Computed values

hexagonal ZnPo (P63mc); PET-MAD-S 1.6 (machine-learned potential); Debye temperature Θ_D from the average sound velocity: 168.8 K
cubic TaCo2 (Fd-3m); PBEsol; electron spin polarization in an energy window around E_F: -16.28 %; largest local spin magnetic moment μ_spin: 0.305 μ_B
orthorhombic LaRu2Ga (Cmcm), in the LaRu2Si lattice; vdW-DF-cx; mean density of states in a window of roughly ±0.2 eV centred on E_F: 0.722 states/eV per atom
KPtH3 (P63/mmc); r2SCAN; softest optical mode frequency at q = 0 (negative if unstable): -330.2 cm⁻¹
trigonal Ac2S2Te (P-3m1); SOGGA; orientationally averaged effective hole mass (harmonic average): 0.476 m_0
hexagonal TaVGe (P-62m); PBEsol+SOC; mean density of states in a window of roughly ±0.2 eV centred on E_F: 0.752 states/eV per atom; largest local spin magnetic moment μ_spin: 0.909 μ_B; largest magnitude of the atomic orbital moment μ_L: 0.016 μ_B
trigonal SrB2O3F2 (P31m); r2SCAN+rVV10 (remark: doubtful); orientationally averaged effective hole mass (harmonic average): 1.749 m_0
triclinic C2H7ClN4O4Te (P-1); rVV10; effective mass of electrons: 3.48 m_0
Nb3TiSi2Sn2 (P3m1); HISS; mean density of states in a window of roughly ±0.2 eV centred on E_F: 0.383 states/eV per atom
tetragonal Zr2Co3NiSi4 (P-4m2); PBEsol; magnetic moment per atom: 0.06 μ_B/atom
trigonal Cd6SSe3Te2 (P3m1); PET-OMAD-S (machine-learned potential); Voigt–Reuss–Hill shear modulus: 25.26 GPa; E_VRH: 66.81 GPa; elastic modulus C11: 92.63 GPa; elastic modulus C12: 42.68 GPa; elastic modulus C13: 50.94 GPa; elastic modulus C33: 90.48 GPa
monoclinic Tl2YBiS4 (P2/m); PET-OMAD-S (machine-learned potential); E_f: -0.98 eV per atom
orthorhombic CdH2F4 (Fddd); vdW-DF2; K_0: 65 GPa
layered perovskite Sr2Nb2O7 (Cmc21), under biaxial strain of -3% in the (001) plane; HSE06; calculated band gap: 4.50 eV; vs measured: unstrained Sr2Nb2O7 (layered perovskite, Cmc21): band gap 3.9 eV
CaMgC2N4 (R-3m); PET-OMat-S (machine-learned potential); K_0: 77 GPa
rhombohedral RbO3I (R3m), in the KO3I lattice; r2SCAN (remark: doubtful); mean nearest-neighbour distance: 2.063 Å
CoNiGe2Si2 (R3m), +3% biaxial strain in the (0001) plane; r2SCAN (remark: doubtful); strain energy E_s: 20.16 meV per atom
cubic Cr3IrN (Pm-3m); PBEsol+DMFT; max. long-lived d moment (PM state): 0.534 μ_B; largest unscreened (instantaneous) d-shell local moment: 2.076 μ_B; ratio of the quasiparticle effective mass to the band mass: 1.510
Al4B2N2As3P (P1); HSE06; strong-absorption onset (α = 10 μm⁻¹): 3.193 eV; spectral reflectance at 589 nm: 25.48 %; refractive index at a wavelength of 589 nm: 3.038; extinction coefficient κ (λ = 589 nm): 0.038; refractive index at a wavelength of 193 nm: 2.741; extinction coefficient κ (λ = 193 nm): 2.629
HfTe5 (Cmcm), +1.5% uniaxial strain along [001]; r2SCAN+D3(BJ); average strain perpendicular to the loading direction: -0.364 %
Ba3Cu6SiGe2 (C2/m), C2/m order with 67% unlike pairs; PBEsol; V/N: 21.1 Å³/atom
tetragonal SrCaFeGeO6 (P42/mmc); HSE06; calculated band gap: 0.00 eV
orthorhombic Bi3NbO7 (C2221); PBEsol (remark: doubtful); orientationally averaged effective hole mass (harmonic average): 1.196 m_0
Ta4Au (Fmmm), +1.6% biaxial strain in the (001) plane, other dimensions held; MS-B86bl; mean density of states in a window of roughly ±0.2 eV centred on E_F: 0.962 states/eV per atom
tetragonal ordered Hf0.4Zr0.6N (I4/mmm); SevenNet-0 (machine-learned potential); K_0: 271 GPa
Au2InBi (P4/mmm); r2SCAN; mean density of states in a window of roughly ±0.2 eV centred on E_F: 0.420 states/eV per atom; average Fermi velocity: 10.33 10⁵ m/s
orthorhombic Zr3GeO (Cmcm); r2SCAN; V/N: 16.8 Å³/atom
CaAg6Sn2 (P4/mmm); PBEsol; E_f: -0.15 eV per atom
hexagonal TiN (P-6m2); MS2; magnetic moment per atom: 0.31 μ_B/atom
trigonal MgZn5S4Se2 (P3m1), at 2 gigapascals; r2SCAN; effective mass of electrons: 0.19 m_0
B3 AlSb; PBEsol; V/N: 29.2 Å³/atom; vs measured: volume 28.86 Å³/atom (diffraction)
LiNbO2 (P63/mmc), +3% uniaxial strain along [1-100]; PET-OMAD-S (machine-learned potential); V/N: 9.6 Å³/atom; vs measured: unstrained LiNbO2 (P63/mmc): volume 9.66 Å³/atom (diffraction)